{"compound": "wurtzite LiCl", "method": "Boltzmann equation in r²SCAN+rVV10", "average phonon broadening relative to mode frequency at 300 K from the BTE with the r2SCAN functional [%]": 2.31}
{"compound": "Zr3TiN4 (zirconium titanium nitride)", "space_group": "Pm-3m, cubic", "method": "r2SCAN", "calculated band gap [eV]": 0.00}
{"compound": "Hf8RuTe6 (hafnium ruthenium telluride)", "space_group": "Pmmn, orthorhombic", "system": "(001) facet", "method": "r2SCAN", "work function φ [eV]": 3.64}
{"compound": "CuInSeS", "space_group": "I2_12_12_1, orthorhombic", "method": "r²SCANh", "calculated band gap [eV]": 0.90, "experiment": "CuInSeS (I-42d): band gap 1.25 eV (powder, diffuse reflectance)"}
{"compound": "Mg3NiO4 (magnesium nickel oxide)", "space_group": "Pm-3m, cubic", "method": "r²SCAN+U", "phonon mean free path at 50% cumulative lattice thermal conductivity at 300 K (BTE, r2SCAN+U) [nm]": 196.6, "four-phonon contribution to the total scattering rate of heat-carrying phonons at 300 K (BTE, r2SCAN+U) [%]": 6.0}
{"compound": "Sr5Ge3 (strontium germanide)", "space_group": "I4/mcm, tetragonal", "method": "r2SCAN", "bulk modulus B [GPa]": 32}
{"compound": "BaLa2O2 (barium lanthanum oxide)", "space_group": "P-3m1, trigonal", "system": "(0001) facet", "method": "r2SCAN", "surface energy per unit area [J m-2]": 0.42}
{"compound": "KBa4Bi3O (potassium barium bismuth oxide)", "space_group": "I4/mcm, tetragonal", "method": "r2SCAN", "bulk modulus B [GPa]": 25}